formula  space group  case  theory  result  experiment
CaGe2O10SrTi2  P21  -  r²SCAN+rVV10  bulk modulus 122 GPa  -
FeLi2O4Si  Pmn21  -  r²SCAN+U  magnetic moment 0.00 μB/atom  -
BaPt  P63/mmc  -  r²SCAN+rVV10  shear modulus 20 GPa; Young's modulus 53 GPa  -
S2Sc5  C2/c  -  r2SCAN  spread of the superconducting gap over the Fermi surface in r2SCAN, with any correction for spin-orbit coupling 41 %; London penetration depth without defects in r2SCAN, with any correction for spin-orbit coupling 143 nm; coherence length without defects in r2SCAN, with any correction for spin-orbit coupling 91 nm; product of λ and the phonons' mean square energy in r2SCAN, with any correction for spin-orbit coupling 221 meV²; logarithmic mean energy of the phonons that couple 15.9 meV  -
Cr8O21  P-1  -  HSE06, on the structure from r²SCAN, of the electrons alone, at long wavelengths  birefringence 0.184; refractive index 2.006  -
As14O24W  P1  -  r²SCANh  formation energy -1.27 eV/atom  -
As2BaPt  Cmcm  -  r2SCAN  volume 23.5 Å³/atom  -
defect chalcopyrite Ga2HgSe4  I-4  -  r2SCAN  volume 26.1 Å³/atom  -
Cd2O8Pd3  C2/m  -  r²SCAN+U  share of the heat-carrying phonons' scattering that is by four-phonon collisions at 300 K by the Boltzmann equation in r2SCAN+U 5.5 %  -
Ba3Ga3TaSi2O14  P321  -  r2SCAN  bulk modulus 101 GPa  -
Co3Ga4Mn  P4/mmm  -  r2SCAN  density 8.69 g/cm³; energy above competing phases 41 meV/atom; cohesive energy 3.76 eV/atom; states at Fermi level 0.37 per eV per atom  -
wurtzite TeZn  P63mc  -  HSE06  computed least direct gap 2.26 eV; computed band gap with spin-orbit coupling 1.95 eV  TeZn (P63mc): band gap = 2.3 eV (nanostructure, micro-photoluminescence of single nanowires at room temperature)
CdCsGdSe3  Cmcm  -  r2SCAN  magnetic moment 0.00 μB/atom  -
RaS  Fm-3m  -  HSE06  computed band gap 3.31 eV  -
Cu4TiS4  I-42m  -  r2SCAN  shear modulus 40 GPa; Young's modulus 103 GPa  -
chalcopyrite GaLiTe2  I-42d  temperature: 300, grain: 20, mass of: Li, mass: 65.0  Boltzmann equation in r²SCAN, with Li's mass set to 65  mean lattice thermal conductivity at 300 K by the Boltzmann equation in r2SCAN, with one element's mass changed 3.59 W/(m K); lattice thermal conductivity in its best direction at 300 K by the Boltzmann equation in r2SCAN, with one element's mass changed 4.21 W/(m K); lattice thermal conductivity in its worst direction at 300 K by the Boltzmann equation in r2SCAN, with one element's mass changed 3.27 W/(m K); ratio of the best direction's lattice thermal conductivity to the worst's at 300 K by the Boltzmann equation in r2SCAN, with one element's mass changed 1.29; mean lattice thermal conductivity with one isotope of each element at 300 K by the Boltzmann equation in r2SCAN, with one element's mass changed 3.66 W/(m K); mean width of the phonons, as a share of their frequency, at 300 K by the Boltzmann equation in r2SCAN, with one element's mass changed 1.35 %  -